Calculated properties

## NaGaSe₂ (space group I4̄2d)
vdW-DF3-opt2 results
calculated direct band gap: 1.679 eV

## MgZn₂O₃ (space group I4̄m2), (001) plane strained biaxially by -1%
HSE06 results
calculated direct band gap: 3.160 eV
expt.: MgZn2O3 (alloy, P63mc): band gap = 3.99 eV (film, optical transmission)

## NbOClBr₂ (space group C2), under uniaxial strain of -2.4% in the [100] direction, other dimensions fixed
PBEsol results
calculated direct band gap: 1.927 eV

## MgO (space group Fm-3m), +1.5% uniaxial strain along [111]
PBEsol results
calculated direct band gap: 4.484 eV
expt.: unstrained MgO (rocksalt, Fm-3m): band gap = 7.5 eV (direct)

## Y2Cl3I3 (space group P-6)
DD-RSH-CAM results
calculated direct band gap: 4.099 eV

## Rb2SCl6 (space group Fm-3m), +0.5% uniaxial strain along [111]
HSE06 results
calculated direct band gap: 3.089 eV

## RbIn2ClBr2 (space group I4/mmm), on the lattice of KIn2ClBr2
evGW@r2SCAN results
calculated direct band gap: 2.967 eV

## CsRbGeCl₄ (space group I4mm), -1% uniaxial strain parallel to [110]
r2SCAN results
calculated direct band gap: 1.722 eV